Calculated properties

Task: estimate the r2SCAN result for tetragonal Tl2VF6 in I4/mmm, no. 139.
Answer: enthalpy of formation -2.70 eV atom⁻¹

Task: estimate the r2SCAN result for B2 RuGa in Pm-3m.
Answer: enthalpy of formation -0.32 eV atom⁻¹
As measured, it has a formation enthalpy of -70.8 kJ/mol (give or take 0.024, by direct synthesis calorimetry).

Q: What does r2SCAN+rVV10 give for cubic potassium hexachlorotellurate(IV)?
A: The enthalpy of formation is -1.51 eV atom⁻¹.

Q: What does r2SCAN give for monoclinic LiSc2O3 in C2/m, no. 12?
A: The enthalpy of formation is -3.18 eV atom⁻¹.

Q: What does r2SCAN+rVV10 give for rhombohedral SiAsSe3 in R-3, no. 148?
A: The enthalpy of formation is -0.28 eV atom⁻¹.

Task: estimate the r2SCAN result for tetragonal Ca3BN3 in P4/mmm, no. 123.
Answer: enthalpy of formation -1.27 eV atom⁻¹

Task: estimate the r2SCAN result for rhombohedral YMoN3 in R3c, no. 161.
Answer: enthalpy of formation -1.05 eV atom⁻¹

Task: estimate the r2SCAN result for cubic zinc fluorozirconate in Fm-3m, no. 225.
Answer: enthalpy of formation -3.48 eV atom⁻¹

Task: estimate the r2SCAN result for orthorhombic Mn2Rh in Cmcm, no. 63.
Answer: enthalpy of formation -0.39 eV atom⁻¹

Task: estimate the r2SCAN+rVV10 result for orthorhombic Ca2GaSbS5 in Pnma, no. 62.
Answer: enthalpy of formation -1.33 eV atom⁻¹

Task: estimate the r2SCAN result for cubic Fe15Co in Pm-3m, no. 221.
Answer: enthalpy of formation -0.03 eV atom⁻¹

Task: estimate the r2SCAN result for cubic Nb6PtIn in Pm-3, no. 200.
Answer: enthalpy of formation -0.24 eV atom⁻¹